Calculated properties

With rVV10, we obtain for Hg₃Sb₂BrCl [P1, no. 1] a formation energy from the elements of -0.3 eV/atom.
With GGA-PBEsol, we obtain for CuAgBi2O4 [C2/m] a compression modulus of 64 GPa.
Calculations on HgHfCl6 [R-3] with PET-OMat-S (machine-learned potential) yield an isotropic shear modulus μ (Hill approximation) of 5.58 GPa, an E_VRH of 14.95 GPa, a C11 of 20.53 GPa, a C12 of 9.44 GPa, a C13 of 11.78 GPa and a C33 of 40.30 GPa.
With PET-OMat-S (machine-learned potential), we obtain for CsNa₂InCl₆ [R3, no. 146] an average volume per atom of 30 Å3/atom.
Calculations on SrIn₂Se₄ [I422, no. 97] with r²SCAN (remark: without LO-TO splitting) yield a top zone-centre optical mode of 244 cm-1.
Calculations on Ag₅Pd [R32, no. 155] with LDA yield a near-Fermi-level density of states (DOS, window half-width ≈ 0.2 eV) of 0.283 states/eV per atom.
Calculations on CaMgPt₂O₆ [R3, no. 146] with AM05 (remark: doubtful) yield a ⟨ε_∞⟩ of 10.99 and a polarization-averaged long-wavelength refractive index of 3.315.
Calculations on HfSn₂GeO₈ [Cmm2, no. 35] with PET-OMat-S (machine-learned potential) yield an isotropic shear modulus μ (Hill approximation) of 91.35 GPa, an E_VRH of 235.7 GPa, a ν_VRH of 0.290, a longitudinal sound velocity v_l (polycrystalline) of 6.569 km/s, a shear sound speed (polycrystalline) of 3.572 km/s and an elastic Debye temperature θ_D of 519.4 K.
Calculations on CoPdNi₄ [P3m1, no. 156] (+1.2% uniaxial strain along [11-20]) with r²SCAN (remark: without LO-TO splitting) yield a top zone-centre optical mode of 287 cm-1.
Calculations on Al₂Ge₄O₁₁ [P-1, no. 2] with rVV10 yield a hole eff. mass (directional harmonic avg.) of 3.103 m_e, an isotropic shear modulus μ (Hill approximation) of 31.82 GPa, an E_VRH of 78.94 GPa and a ν_VRH of 0.240.
With SevenNet-0 (machine-learned potential), we obtain for Zr₂VC [P-6m2, no. 187] a lowest optical-branch frequency at the BZ center (negative for an imaginary mode) of 27.00 cm-1.
Calculations on Cs2NaTa3O9 [P-3m1] with LDA yield an average volume per atom of 13 Å3/atom.
With LDA, we obtain for Ag2NiCu [P4/mmm] an average volume per atom of 13 Å3/atom.
With EAM (force field), we obtain for TaW₄ [R-3m, no. 166] (+2% biaxial strain in the (11-20) plane) (remark: without LO-TO splitting) a top zone-centre optical mode of 192 cm-1.
Calculations on PtBiS [P2₁3, no. 198] with LDA yield an average volume per atom of 20 Å3/atom.
With r²SCAN, we obtain for BeZnSe₂ [P3m1, no. 156] (-4.5% uniaxial strain along [0001]) an average volume per atom of 19 Å3/atom.
With r²SCAN, we obtain for TaTi₂C [P6₃/mmc, no. 194] a near-Fermi-level density of states (DOS, window half-width ≈ 0.2 eV) of 0.861 states/eV per atom.
With PET-OMat-S (machine-learned potential), we obtain for TaRh [P4/nmm, no. 129] an isotropic shear modulus μ (Hill approximation) of 57.12 GPa, an E_VRH of 156.8 GPa, a C11 of 256.3 GPa, a C12 of 226.0 GPa, a C13 of 164.8 GPa and a C33 of 244.4 GPa.
Calculations on NaAg₂InCl₆ [R3, no. 146] with r2SCAN+SOC yield an average volume per atom of 24 Å3/atom.
With r²SCAN, we obtain for LiLuOS [P4/nmm, no. 129] a formation energy from the elements of -2.7 eV/atom.
Calculations on magnesium gallium selenide [Fd-3m, no. 227] with HSE06 yield a computed bandgap energy of 1.6 eV. Experimentally, MgGa2Se4 (defect chalcopyrite-like, tetragonal, I-4) has a band gap of 2.96 eV (powder, 300 K, UV-Vis-NIR diffuse reflectance).
Calculations on Ag₃SeF₂ [Immm, no. 71] with HISS (remark: doubtful: it relaxed to a cell whose proportions differ from the given one's by over 8%) yield a computed bandgap energy of 0.0 eV.
Calculations on Sc₆YBiO₁₂ [R-3, no. 148] with HSEsol yield a computed lowest direct bandgap of 3.993 eV, a hole eff. mass (directional harmonic avg.) of 1.953 m_e, an isotropic shear modulus μ (Hill approximation) of 71.08 GPa, an E_VRH of 186.9 GPa, a C11 of 259.7 GPa and a C12 of 108.0 GPa.
With PET-OMAD-S (machine-learned potential), we obtain for ordered Mg₀.₅Hg₀.₅SiP₂ [I-4, no. 82] an isotropic shear modulus μ (Hill approximation) of 34.50 GPa, an E_VRH of 90.40 GPa, a C11 of 116.6 GPa, a C12 of 62.65 GPa, a C13 of 65.13 GPa and a C33 of 97.06 GPa.